Calculated properties

r²SCAN run on Pd6MnW (P4/mmm) finished: magnetization M = 0.64 μ_B/atom
r²SCAN run on Fe22MgB6 (Fm-3m) finished: magnetization M = 1.90 μ_B/atom
r²SCAN run on Ti5Zr (Cmmm) finished: magnetization M = 0.00 μ_B/atom
r²SCAN run on GaNiV (P-62m) finished: magnetization M = 0.00 μ_B/atom
r2SCAN+U run on BaCaNiF6 (P-31c) finished: magnetization M = 0.22 μ_B/atom
r²SCAN run on NiRbH3 (P63/mmc) finished: magnetization M = 0.00 μ_B/atom
r²SCAN run on Ga2CrV5 (P-4m2) finished: magnetization M = 0.04 μ_B/atom
r²SCAN run on TiMnLa2S6 (P21/c) finished: magnetization M = 0.00 μ_B/atom
r2SCAN+U+rVV10 run on MnPbTl2Cl8 (P2/m) finished: magnetization M = 0.00 μ_B/atom
r²SCAN run on NiCoZr4 (I422) finished: magnetization M = 0.00 μ_B/atom
r²SCAN run on NbCrBa2S6 (C2/m) finished: magnetization M = 0.00 μ_B/atom
r²SCAN run on TiMg2Y3S8 (R-3m) finished: magnetization M = 0.07 μ_B/atom
r2SCAN+rVV10 run on PtCa6As2 (P-62m) finished: magnetization M = 0.08 μ_B/atom
r²SCAN run on Mn3CrNb2 (R-3m) finished: magnetization M = 0.77 μ_B/atom
r2SCAN+U run on FeBiSrRaO6 (F-43m) finished: magnetization M = 0.00 μ_B/atom
r²SCAN run on SnRu5Ta4 (P4/mmm) finished: magnetization M = 0.24 μ_B/atom
r²SCAN run on CaMn4In8 (I4/mmm) finished: magnetization M = 1.14 μ_B/atom
r2SCAN+U run on SrCo3P3O12 (Imma) finished: magnetization M = 0.00 μ_B/atom
r²SCAN run on IrLiCsF6 (P312) finished: magnetization M = 0.11 μ_B/atom
r²SCAN run on AlRuVTi (F-43m) finished: magnetization M = 0.64 μ_B/atom
r²SCAN run on YTi2Co9 (R-3m) finished: magnetization M = 0.94 μ_B/atom
r²SCAN run on inverse Heusler NiFe2Si finished: magnetization M = 1.36 μ_B/atom [measured: saturation moment per atom = 1.025 μB (inverse Heusler, Hg2CuTi type, SQUID magnetometry)]
r²SCAN run on Ti5Ta4Nb2 (P-1) finished: magnetization M = 0.06 μ_B/atom
r2SCAN+rVV10 run on CrAlS3 (Cmc21) finished: magnetization M = 0.60 μ_B/atom
r²SCAN run on LuCu6O8I (Fm-3m) finished: magnetization M = 0.25 μ_B/atom
r2SCAN+U+rVV10 run on MnSr2BaCl8 (P2/m) finished: magnetization M = 0.42 μ_B/atom
r²SCAN run on Zn3La2Ge (Pmm2) finished: magnetization M = 0.16 μ_B/atom
r²SCAN run on V2Hf (I4122) finished: magnetization M = 0.00 μ_B/atom
r²SCAN run on Co2Mg2P (P4/mbm) finished: magnetization M = 0.00 μ_B/atom
r²SCAN run on Mo2Fe (I4/mcm) finished: magnetization M = 0.00 μ_B/atom
r²SCAN run on ordered Sr0.5Ca0.5La7 (P4/mmm) finished: magnetization M = 0.00 μ_B/atom
r2SCAN+rVV10 run on C22H36CoN6O12 (P-1) finished: magnetization M = 0.04 μ_B/atom